DFT results

BaAsH (P21/m) / PBEsol+SOC / bulk modulus: 32 GPa
CdMg3SeTe3 (Amm2) / PET-OMat-S+D3(BJ) (machine-learned potential) / volume: 31.7 Å³/atom
Pt2TiS2Se4 (Cm), constrained to the ZrPt2S2Se4 lattice / r2SCAN+D3(BJ) / mean distance to the nearest neighbour: 2.446 Å / mean distance from the Ti site to its 6 nearest neighbours: 2.522 Å
AlMnF5 (Immm) / HSE06 / largest spin moment on one atom: 4.403 μB [experiment: AlMnF5 (phase not stated): ordered moment 4.05 μB (for Mn, 1.2 K)]
Al2InN3 (I-4m2), pressurized to 5 GPa / ωB97X / calculated smallest direct gap: 8.260 eV
beryllium selenide (P-3m1) / SevenNet-l3i5+D3(BJ) (machine-learned potential) (remark: without LO-TO splitting) / highest zone-center phonon: 531 cm-1 [experiment: BeSe (F-43m): highest zone-centre phonon 501 cm⁻¹ (film, Raman scattering)]
Ga3As3Te4Se2 (P-1) / HSE06 / formation energy: -0.05 eV/atom
V2Sn (I4/mmm) / LDA / lowest optical phonon at the zone centre (negative if imaginary): 177.9 cm⁻¹
Sn2Cs2Cl5I (Amm2), biaxially strained by +1% in the (001) plane / mBEEF / energy relative to the unstrained cell: 0.962 meV/atom / mean in-plane stress, positive in tension: 0.486 GPa
AlAgGeO4 (I-4) / MACE-MPA-0 (machine-learned potential) (remark: without LO-TO splitting) / highest zone-center phonon: 834 cm-1
V4CN3 (P2/m) / PBEsol / density of states within about 0.2 eV of the Fermi level: 0.528 states/eV per atom / shear modulus (Hill average): 195.1 GPa / Young's modulus (Hill average): 492.2 GPa / Poisson's ratio (Hill average): 0.262 / longitudinal speed of sound in a polycrystal: 9.740 km/s / transverse speed of sound in a polycrystal: 5.535 km/s
Al8PAs3Sb4 (R3m) / PBEsol (remark: doubtful) / electron effective mass: 0.22 m_e